Q: What does HSE06 give for Al4In2P5Sb (P3m1) (+1.5% (10-10) biaxial strain)?
A: The calculated band gap is 0.79 eV.

Task: estimate the HSE06 result for VTe2 (vanadium ditelluride) (Pnnm) (in the unit cell of MnTe2).
Answer: calculated band gap 0.00 eV

Q: What does PBEsol give for Ir3Ni2Cu (P3m1)?
A: The calculated band gap is 0.00 eV.

Q: What does LDA give for V2ZrC2 (Immm)?
A: The calculated band gap is 0.00 eV.

Task: estimate the r2SCAN+rVV10 result for PtTe2 (platinum ditelluride) (P63mc).
Answer: calculated band gap 0.00 eV
In the lab, PtTe2 (1T monolayer, P-3m1) shows a band gap of 0.51 eV (monolayer, film, scanning tunneling spectroscopy).

Q: What does PBEsol give for Ni3PtGe2Si2 (Pm)?
A: The calculated band gap is 0.00 eV.

Q: What does HISS give for Mo2Al3 (I4/mmm) (+2.4% biaxial strain in the (001) plane, other dimensions held)?
A: The calculated band gap is 0.00 eV.

Task: estimate the HSE06 result for MnS6F2 (C2/m) (-2.4% (010) biaxial strain).
Answer: calculated band gap 2.24 eV

Q: What does vdW-DF3-opt2 give for SnCd2S3 (C2/m) (Immm configuration)?
A: The calculated band gap is 0.00 eV.

Task: estimate the HSE06 result for Sn2TiSc3N2 (P3m1) (+0.8% (0001) biaxial strain).
Answer: calculated band gap 0.00 eV

Q: What does DD-PBE0 give for C4H12Si (Pnma) (at 6 GPa)?
A: The calculated band gap is 9.67 eV.

Q: What does revTPSS give for AuPtO2 (P2/m) (uniaxial strain ε = -3% along [001])?
A: The calculated band gap is 0.00 eV.

Task: estimate the revTPSS result for Mg2PbCdO4 (Pmm2).
Answer: calculated band gap 1.20 eV

Q: What does LDA give for Hg7S5SeTe (R3m)?
A: The calculated band gap is 0.00 eV.

Task: estimate the HISS+SOC result for C8H8O2Te2 (P-1) (at 3 GPa).
Answer: calculated band gap 0.00 eV

Task: estimate the r2SCAN+D3(BJ) result for ordered GaTe0.25Se0.75 (Cm).
Answer: calculated band gap 1.15 eV